Calculated properties

compound & symmetry & theory & result & measured \\
\hline
hafnium triselenide (HfSe$_{3}$) & P2$_{1}$/m & r2SCAN+D4 & lattice thermal conductivity in r2SCAN with dispersion forces at 300 K in the best direction 8.0 W/(m K); share of the heat-carrying phonons' scattering that is by four-phonon collisions at 300 K by the Boltzmann equation in r2SCAN 12 % & - \\
ZnLi$_{2}$GeS$_{4}$ & Pmn2$_{1}$ & DFT-HSE06 & volume 20.0 Å³ per atom & ZnLi2GeS4 (Pc): volume = 19.84 Å³/atom (296 K, diffraction) \\
Ti$_{3}$P & I$\bar{4}$ & r2SCAN+rVV10 & density 4.75 g/cm³; energy above competing phases 15 meV/atom; cohesive energy 5.49 eV/atom; states at Fermi level 0.62 per eV per atom & Ti3P (P42/n): density = 4.64 g/cm³ (X-ray) \\
half-Heusler PtMgSb & - & DFT-r2SCAN & energy of formation -0.79 eV per atom & - \\
CaGeN$_{2}$ & Pna2$_{1}$ & DFT (LDA) & energy of formation -0.94 eV per atom & - \\
SrAcSn2O6 & Imm2 & DFT-PBE & net moment 0.00 μB per atom & - \\
KAsH$_{2}$ & P2$_{1}$ & G0W0 with spin-orbit coupling & calculated band gap 4.07 eV & - \\
BiAc$_{4}$Sb$_{3}$O$_{4}$ & Pmm2 & r2SCAN+rVV10, from the optical spectrum & plasma energy of the free electrons 4.90 eV & - \\
InAlF4 & P4/mmm & LAK & calculated excess of the least direct gap over the band gap in LAK 0.10 eV & - \\
K$_{3}$TcO$_{2}$C$_{4}$N$_{4}$ & P$\bar{1}$ & r2SCAN+rVV10 & energy of formation -0.59 eV per atom & - \\
HfS$_{3}$C$_{2}$N$_{2}$ & C2/m & r2SCAN+rVV10 & lowest optical vibration 33 cm⁻¹; highest vibration at Γ, with the longitudinal shift 2155 cm⁻¹; total width of the hyperbolic ranges 420 cm⁻¹; lowest polar vibration 46 cm⁻¹ & - \\
Zn$_{2}$HgS$_{3}$ & Imm2 & r2SCAN+rVV10 & density 5.59 g/cm³; energy above competing phases 21 meV/atom; cohesive energy 2.93 eV/atom & - \\
LuAlF6 & Pn-3 & DFT-r2SCAN & density 4.49 g/cm³; energy above competing phases 30 meV/atom; cohesive energy 5.75 eV/atom & - \\
TiP-type zirconium monophosphide & - & r2SCAN, from the optical spectrum & plasma energy of the free electrons 3.25 eV & - \\
Th$_{3}$Li$_{2}$K$_{3}$P$_{4}$ & R$\bar{3}$m & r2SCAN+rVV10 & density 4.20 g/cm³; cohesive energy 4.29 eV/atom; states at Fermi level 0.518 per eV per atom & - \\
Sr3H4S5 & P-3m1 & r2SCAN+rVV10, averaged at 300 K & mean hole mass 1.56 mₑ & - \\